LDA predicts that CH5NO2 (space group Pc) (at 1 GPa) has a volume of 7.5 A^3/atom.
PBEsol predicts that In2TlCsBr4 (space group P2/m) (remark: doubtful) has an average electron effective mass of 0.36 m_e.
PBEsol predicts that wurtzite AlN has a lowest optical phonon frequency at Γ (imaginary shown as negative) of 235.0 1/cm, an average κL at 300 K of 309.0 W/mK, a phonon thermal conductivity κph in the plane normal to c at 300 K of 319.3 W/mK, a c-axis phonon thermal conductivity κph at T = 300 K of 288.4 W/mK and a directionally averaged lattice thermal conductivity at 300 K without isotope scattering of 309.4 W/mK. When it is measured, the thermal conductivity is 170 W/(m K) (packaging ceramic), the thermal conductivity is 260 W/(m K) (wurtzite) and the thermal conductivity is 285 W/(m K) (295 K).
HSE06 predicts that NbMoCN (space group P21/m) (using the TiNbCN cell parameters) has a calculated Eg of 0.00 eV.
r2SCAN+D3(BJ) predicts that ZnMgLi2Sb2 (space group P-4m2) has a calculated lowest direct bandgap of 1.259 eV.
PET-OMat-S (machine-learned potential) predicts that LiYPdSn (space group F-43m) has a formation enthalpy of -0.81 eV per atom.
HSE06 gives ordered AuTe0.5Se0.5 (space group Cmc21) (remark: doubtful: it relaxed to a cell whose proportions differ from the given one's by over 8%) a calculated Eg of 0.00 eV.
HSE06+D3(BJ) gives Al2Ge (space group P63/mmc) a volume of 21.4 A^3/atom.
MACE-MPA-0 (machine-learned potential) predicts that Zr2Cu3 (space group P4/nmm) has a Voigt–Reuss–Hill shear modulus of 34.89 GPa, a modulus of elasticity (Hill average) of 94.93 GPa, a C11 of 135.0 GPa, a C12 of 95.33 GPa, a C13 of 105.7 GPa and a C33 of 137.4 GPa. As measured, Zr2Cu3 (amorphous) has a Young's modulus of 74.5 GPa (293 K).
PBEsol predicts that Pd8Te (space group I4/mmm) (+2% uniaxial strain along [001], other dimensions held) (remark: without LO-TO splitting) has a highest Γ-point phonon frequency of 185 1/cm.
PET-MAD-S 1.6 (machine-learned potential) gives Al2PSb (space group I-42d) a volume of 24.6 A^3/atom.
PBEsol predicts that Sc2S (space group P4/nmm) has a formation enthalpy of -1.33 eV per atom.